DFT results

* Ge2SSe in P21/m, +0.75% uniaxial strain along [010]: DFT (LDA) theoretical band gap 0.5 eV; vs experiment: unstrained Ge2SSe (alloy, Pnma): band gap = 1.28 eV (optical absorption)
* WMo in Ama2, +1.6% biaxial strain in the (010) plane, other dimensions held: EAM (force field) energy relative to the unstrained cell 17.05 meV/atom, mean in-plane stress, positive in tension 10.13 GPa
* CuAu-ordered Ga$_{0.5}$In$_{0.5}$Sb: DFT-PBEsol volume 32 Å³/atom
* NiAs-type PtBi: DFT-PBE density of states within about 0.2 eV of the Fermi level 0.455 states/eV per atom, mean Fermi velocity 9.007 10⁵ m/s
* hexagonal AsI$_{3}$ in P6$_{3}$, at the lattice parameters of PI$_{3}$: PET-OMat-S+D3(BJ) (machine-learned potential) (remark: without LO-TO splitting) highest zone-center phonon frequency 197 cm-1; vs experiment: unstrained AsI3 (R-3): highest zone-centre phonon = 216 cm⁻¹ (solid-state vibrational spectra)
* B1 InN, -0.75% (001) biaxial strain: MACE-MPA-0 (machine-learned potential) (remark: without LO-TO splitting) highest zone-center phonon frequency 243 cm-1; vs experiment: InN (F-43m): highest zone-centre phonon = 457 cm⁻¹ (film, Raman scattering)
* cubic NaTaO3 in Pm-3m: DFT-HSE06 theoretical smallest direct gap 4.399 eV; vs experiment: NaTaO3 (perovskite, Pnma): band gap = 4.0 eV (powder, solid-state synthesis at 850 °C)
* trigonal Sc$_{2}$BN$_{3}$ in P$\bar{3}$m1: DFT-r2SCAN hole mass (harmonic mean over directions) 0.452 m_e
* GeTaNbO6 in P42nm: DFT-PBEsol volume 12 Å³/atom
* monoclinic TaVO$_{5}$ in P2$_{1}$/m: DFT-r2SCAN volume 13 Å³/atom; vs experiment: TaVO5 (Pnma): volume = 16.19 Å³/atom (diffraction)
* SbNbTe$_{4}$, free-standing 2D crystal, +2% in-plane uniaxial strain perpendicular to the shortest lattice vector: DFT-PBEsol transverse strain in the plane -0.589 %
* tetragonal Cs$_{2}$PdCl$_{4}$ in P4/mmm: HSE06@PBE theoretical smallest direct gap 3.312 eV
* Ga3N2As in Imm2: PET-MAD-S 1.6 (machine-learned potential) elastic Debye temperature 467.8 K
* wurtzite GaAs in P6$_{3}$mc: DFT-r2SCAN bulk modulus 72 GPa; vs experiment: GaAs (phase not stated): bulk modulus = 75.5 GPa (298 K, cubic, from single-crystal elastic constants)
* monoclinic ordered Ge$_{0.75}$Si$_{0.25}$ in Cm, +1.5% (001) biaxial strain: Tersoff (force field) volume 22 Å³/atom
* orthorhombic CoMnCSe in Pmn2$_{1}$: MACE-MPA-0 (machine-learned potential) lowest optical phonon at the zone centre (negative if imaginary) 84.50 cm⁻¹
* triclinic Sr$_{4}$CrMo$_{2}$O$_{12}$ in P1: PBE+U largest spin moment on one atom 2.080 μB
* orthorhombic AlB$_{3}$N$_{3}$P in Imm2, at 3 gigapascals: rev-vdW-DF2 hole mass (harmonic mean over directions) 0.547 m_e
* orthorhombic ordered In$_{0.5}$Ga$_{0.5}$P$_{0.5}$Sb$_{0.5}$ in Pmm2, +2.4% biaxial strain in (100), no Poisson relaxation: SevenNet-0 (machine-learned potential) energy relative to the unstrained cell 10.11 meV/atom, mean in-plane stress, positive in tension 2.257 GPa
* tetragonal Ir$_{2}$Ag$_{2}$AlAs in P4mm: DFT-PBE density of states within about 0.2 eV of the Fermi level 0.192 states/eV per atom
* GeBiSbTe4, 2D sheet, +1% in-plane biaxial strain: GLLB-SC theoretical smallest direct gap 0.852 eV
* cubic Cs$_{2}$SeBr$_{6}$ in Fm$\bar{3}$m: PET-OMAD-S (machine-learned potential) shear modulus (Hill average) 7.01 GPa, Young's modulus (Hill average) 16.66 GPa, elastic constant C11 15.99 GPa, elastic constant C12 5.37 GPa, elastic constant C44 8.44 GPa, Poisson's ratio (Hill average) 0.189
* rhombohedral LiAgCl$_{2}$ in R$\bar{3}$m: PET-MAD-S 1.6 (machine-learned potential) formation energy -1.4 eV/atom
* tetragonal La$_{2}$ReO$_{5}$ in P4/n: DFT-PBEsol volume 14 Å³/atom
* trigonal GeBiSb$_{3}$Se$_{7}$ in P3m1: rev-vdW-DF2 formation energy -0.3 eV/atom
* cubic ordered InSb$_{0.25}$P$_{0.75}$ in P$\bar{4}$3m, +0.8% (001) biaxial strain: DFT (LDA) lowest optical phonon at the zone centre (negative if imaginary) 53.46 cm⁻¹
* demicheleite-(Cl) (BiSCl), +1.5% uniaxial strain parallel to [001]: PBE+D3(BJ) theoretical smallest direct gap 1.925 eV; vs experiment: unstrained BiSCl (SbSI type, Pnma): band gap = 1.89 eV
* orthorhombic PdFe$_{2}$Pt$_{4}$Ni$_{5}$ in Pmm2: DFT-r2SCAN net magnetic moment 1.0 μB/atom
* trigonal SbTe in P$\bar{3}$m1: PET-OMAD-S (machine-learned potential) volume 31 Å³/atom
* orthorhombic ordered Hf$_{0.5}$Ti$_{0.5}$O$_{2}$ in Pmmn, at 20 gigapascals: DFT-PBE volume 10 Å³/atom
* CuO in P63mc: DFT-PBE density of states within about 0.2 eV of the Fermi level 1.220 states/eV per atom, mean Fermi velocity 2.228 10⁵ m/s
* Nb2TiN3 in P2/m: PET-OMat-S (machine-learned potential) shear modulus (Hill average) 95.51 GPa, Young's modulus (Hill average) 256.3 GPa, Poisson's ratio (Hill average) 0.342, longitudinal speed of sound in a polycrystal 7.430 km/s, transverse speed of sound in a polycrystal 3.642 km/s, elastic Debye temperature 554.4 K